Task: estimate the DFT (PBEsol) result for cubic Al4CuMgO8 (F-43m).
Answer: ΔH_f -2.69 eV/atom

Q: What does DFT (PBEsol) give for tetragonal HfAl2CaO6 (P4/mmm) (under an applied pressure of 6 GPa)?
A: The computed band gap E_g is 2.15 eV.

Q: What does DFT (PBEsol) give for alpha-quartz-type AlPO4 ((0001) biaxial strain, ε = -1.6%)?
A: The atomic volume is 12.8 Å³/atom.
Measurements on unstrained AlPO4 (P3121) find a volume of 12.86 Å³/atom (diffraction).

Task: estimate the DFT (PBEsol) result for hexagonal InAg2 (P6_3/mmc).
Answer: atomic volume 18.4 Å³/atom

Task: estimate the GW (G₀W₀@PBE) result for cubic NaI (Fm-3m).
Answer: computed band gap E_g 5.81 eV
In the lab, it shows a band gap of 5.9 eV (300 K, Tl-activated scintillator).

Task: estimate the HSEsol result for beta-Ge3N4 (initial symmetry P63/m).
Answer: computed lowest direct band-gap energy E_dir 3.670 eV

Task: estimate the GFN1-xTB (tight binding) result for luberoite (Pt5Se4) ((001)-plane biaxial strain: -4.5%, cell clamped out of plane).
Answer: computed band gap E_g 0.00 eV

Task: estimate the PBE+D3(BJ) result for rhombohedral SnInAu2Sb2 (R3m) ([0001] axis strained uniaxially by +0.75%).
Answer: DOS within ~0.2 eV of E_F 0.444 states/eV per atom

Q: What does PET-MAD-S 1.6 (machine-learned potential) give for trigonal SnSi5 (P3m1) ((0001) biaxial strain, ε = +0.5%) (remark: without LO-TO splitting)?
A: The highest Γ-point phonon frequency is 493 cm⁻¹.

Task: estimate the DFT (PBE) result for monoclinic Ga2EuS2Se2 (Pm) ((001) biaxial strain, ε = -1.5%).
Answer: largest on-site spin moment 6.625 μ_B, energy relative to the unstrained structure 2.427 meV atom⁻¹ and average in-plane stress (σ_xx + σ_yy)/2 (tensile > 0) -0.950 GPa

Q: What does DFT (PBEsol) give for rhombohedral ZrHf6C4N3 (R3m)?
A: The ΔH_f is -1.46 eV/atom.

Task: estimate the rev-vdW-DF2 result for H4SnN2F2 (C2/m).
Answer: m_e* 0.41 m_0